Simulation summary

We ran PET-OMat-S (machine-learned potential) on wurtzite CdSe (biaxially strained by +1% in the (10-10) plane) and found that its volume is 30.2 Å³ per atom. In experiments on unstrained CdSe (P63mc), the volume is 28.05 Å³/atom (diffraction).
We ran MS2 on Ga<sub>4</sub>N<sub>3</sub>Sb in Pm, #6 and found that its density of states within about 0.2 eV of the Fermi level is 0.186 states/eV per atom.